DFT-r2SCAN predicts that the rhodium gallium antimonide Rh5Ga2Sb (Pbam) has a formation enthalpy of -0.5 eV/atom.
GW (G0W0@r2SCAN) predicts that caesium zirconium chloride (Fm-3m) has a theoretical VBM–CBM gap of 6.5 eV. As measured, Cs2ZrCl6 (Fm-3m) has an optical gap of 4.77 eV (nanostructure, UV-visible absorption onset).
r2SCAN+rVV10 shifted to the HSE06 gap gives RbLaSe2 (P63/mmc) an energy at which direct absorption first reaches 1 per micrometre of 3.39 eV, a theoretical onset energy in excess of the band gap Eg of 0.33 eV, an energy at which direct absorption first reaches 10 per micrometre of 3.49 eV, an absorption coefficient at 589 nm from direct transitions of 0.00 per μm and an ideal PCE at 0.5 μm absorber thickness (direct transitions only) of 1.6 %.
r2SCAN+U predicts that magnesium cobalt diphosphate (P2_1/c) has a net spin moment of 0.0 μB per atom.